First-principles data

Calculations on ordered ZnS0.75Te0.25 (Cm, no. 8) with GLLB-SC (remark: doubtful) yield a hole effective mass (harmonic mean over directions) of 0.373 m_0.
Experimentally, FePt (P4/mmm) has a volume of 13.80 Å³/atom (diffraction). Calculations on FePt (Pm-3m) with DFT (PBEsol) (remark: not the ground state) yield an atomic volume of 14 Å3/atom.
Calculations on C54 TiGe2 (Fddd) (+1.5% uniaxial strain along [010]) with MACE-MPA-0 (machine-learned potential) yield an energy relative to the unstrained structure of 2.692 meV/atom and a σ_uniaxial (tensile > 0) of 3.533 GPa.
With PBE+D3(BJ), we obtain for MgGeN2 (P3m1, no. 156) (at 12 GPa) an atomic volume of 11 Å3/atom.
With PET-OMat-S (machine-learned potential), we obtain for HfBe12 (I4/mmm, no. 139) an elastic modulus C44 of 123.6 GPa.
Calculations on Sn2CSiO8 (Cmmm, no. 65) with DFT (PBE) (remark: doubtful: the gap is so narrow that the bands may be inverted) yield a hole effective mass (harmonic mean over directions) of 1.627 m_0.
With HSE06@PBE, we obtain for AgNaCl2 (P3m1, no. 156) a calculated band-gap energy of 3.5 eV.
With MACE-MPA-0 (machine-learned potential), we obtain for NiPdCoMn (Pmmm, no. 47) a Hill shear modulus of 80.70 GPa, a VRH-averaged elastic modulus E of 207.1 GPa, a VRH Poisson's ratio of 0.283, an aggregate compressional wave velocity VP of 5.442 km s⁻¹, a transverse wave speed cT in a polycrystalline solid of 2.992 km s⁻¹ and an elastic Debye temperature θD of 423.9 K.